Computed values

[SevenNet-l3i5 (machine-learned potential)] GaIrMgTi (F-43m, cubic), uniaxially strained by +2% along [111]: ΔE vs. the undeformed cell = 4.021 meV per atom, σ_uniaxial (tensile > 0) = 4.206 GPa
[HSE06] MnCoPtAl (F-43m): net magnetic moment μ = 1.31 Bohr magnetons per atom
[LDA] MoNbRu (P4/nmm, tetragonal): electronic DOS in a window of about ±0.2 eV centered on the Fermi energy = 0.782 states/eV per atom
[HSE06] ordered LaW2Si0.5Ge1.5C (I4mm, tetragonal), uniaxially strained by +1.6% along [110]: electronic DOS in a window of about ±0.4 eV centered on the Fermi energy = 0.299 states/eV per atom, ΔE vs. the undeformed cell = 5.191 meV per atom, σ_uniaxial (tensile > 0) = 6.109 GPa
[r2SCAN] GeSi5 (I-4m2, tetragonal), uniaxial [110] strain of -3%, laterally clamped: ΔE vs. the undeformed cell = 9.622 meV per atom, σ_uniaxial (tensile > 0) = -5.015 GPa
[WC] MoSnTi2 (Ama2, orthorhombic): electronic DOS in a window of about ±0.2 eV centered on the Fermi energy = 1.373 states/eV per atom
[r2SCAN+rVV10] ordered SnS0.25Se0.25Te0.5 (Pm, monoclinic): ΔEf = -0.37 eV/atom
[PBE0-1/3] AlB2N3 (I-4m2, tetragonal), external pressure of 12 GPa: calculated smallest valence-to-conduction band gap at the same k-point = 6.538 eV
[HSE06] ordered Sn0.125Ge0.75Si0.125 (I-4, tetragonal), biaxially strained by +3% in the (001) plane, cell otherwise fixed: ΔE vs. the undeformed cell = 22.18 meV per atom, mean in-plane stress (negative in compression) = 4.870 GPa
[HSE06] AuCaCu (Imm2, orthorhombic): lowest zone-center optical phonon frequency (negative if imaginary) = 58.95 cm^-1
[PBEsol] FKO2Se (P21/m, monoclinic), uniaxially strained by +1.6% along [100]: volume per atom = 18.4 Å^3/atom
[WC] BP (R-3m, rhombohedral): volume per atom = 11.9 Å^3/atom [observed: BP (F-43m): volume 11.68 Å³/atom (diffraction)]
[PBEsol] NSi3 (P6322, hexagonal): electronic DOS in a window of about ±0.2 eV centered on the Fermi energy = 0.446 states/eV per atom
[LDA] InLaSe2 (Amm2, orthorhombic): lowest zone-center optical phonon frequency (negative if imaginary) = 18.24 cm^-1
[r2SCAN] ordered In0.5Ga0.25Al0.25Se (C2, monoclinic) (remark: without LO-TO splitting): maximum zone-center phonon frequency (no LO-TO splitting) = 362 cm^-1
[r2SCAN+SOC] AlBaLi2S4 (I222, orthorhombic): electronic DOS in a window of about ±0.2 eV centered on the Fermi energy = 1.011 states/eV per atom
[r2SCAN] wolframite-type O4ScTa (P2/c, monoclinic), uniaxially strained by -3% along [010]: largest Sc–ligand distance in the first coordination shell = 2.158 Å, average Poisson strain = 0.853 %
[r2SCAN] BaAgAuF6 (C2), +2.25% shear strain between [001] and [010] (remark: without LO-TO splitting): maximum zone-center phonon frequency (no LO-TO splitting) = 600 cm^-1
[HSE06] V3Mo2 (R-3m), -1.5% uniaxial strain along [0001]: lowest zone-center optical phonon frequency (negative if imaginary) = 209.4 cm^-1
[rSCAN] ordered MgSi0.5Ge0.5O3 (C2/m, monoclinic): ΔEf = -2.57 eV/atom
[PBEsol] Zr2VIn (P4/mmm), on the lattice of Zr2TaIn: ħω_p,c = 2.327 eV, ρ0λ averaged over transport directions = 16.09 10⁻¹⁶ Ω m², resistivity–mean free path product in the basal plane = 13.19 10⁻¹⁶ Ω m², out-of-plane (c-axis) ρλ product = 28.78 10⁻¹⁶ Ω m²
[r2SCAN] MgY2Rh (P4/mmm): ρab (phonon-limited, 300 K) = 19.66 uOhm cm, phonon contribution to the c-axis resistivity at room temperature = 36.68 uOhm cm, EPC constant λ = 0.405, electron mean free path at room temperature = 6.227 nm
[r2SCAN] ZrSi2 (I4/mmm): calculated Eg = 0.00 eV [observed: ZrSi2 (Cmcm): band gap 0 eV (metallic, no gap)]
[PBEsol] Pd5Pt (Cmmm): calculated Eg = 0.00 eV
[RPA@r2SCAN] AgGaPd2 (P4/mmm, tetragonal): ΔEf = -0.49 eV/atom
[HSE06] HfZr2 (I4/mmm, tetragonal): electronic DOS in a window of about ±0.2 eV centered on the Fermi energy = 1.139 states/eV per atom, average Fermi velocity = 4.180 10⁵ m/s
[optB86b-vdW] O2Ru (P42/mnm, tetragonal): electronic DOS in a window of about ±0.2 eV centered on the Fermi energy = 0.590 states/eV per atom
[PET-OMat-S (machine-learned potential)] GaYZn2 (Amm2, orthorhombic) (remark: without LO-TO splitting): maximum zone-center phonon frequency (no LO-TO splitting) = 212 cm^-1
[r2SCAN] AuV2 (C2/m, monoclinic), uniaxially strained by -0.8% along [001]: lattice constant a = 9.376 Å, unit-cell edge length b = 3.185 Å, c-axis length = 6.146 Å, mass per unit volume = 11.34 g/cm3, average nearest-neighbor distance ⟨dNN⟩ = 2.552 Å, minimum first-shell distance around Au = 2.723 Å
[AM05] Y2Pt3Zn (R-3m): volume per atom = 17.9 Å^3/atom
[r2SCAN+rVV10] Fe2MgO3 (C2/m, monoclinic), external pressure of 1.5 GPa (remark: not the ground state): largest local magnetic moment (spin contribution) = 3.484 μB
[MACE-MPA-0 (machine-learned potential)] Hg2Be3S3Te2 (R3m): Voigt–Reuss–Hill shear modulus = 17.06 GPa, Young's modulus (Voigt–Reuss–Hill average) = 45.94 GPa, second-order elastic constant C11 = 66.86 GPa, second-order elastic constant C12 = 39.18 GPa, second-order elastic constant C13 = 36.69 GPa, second-order elastic constant C33 = 93.82 GPa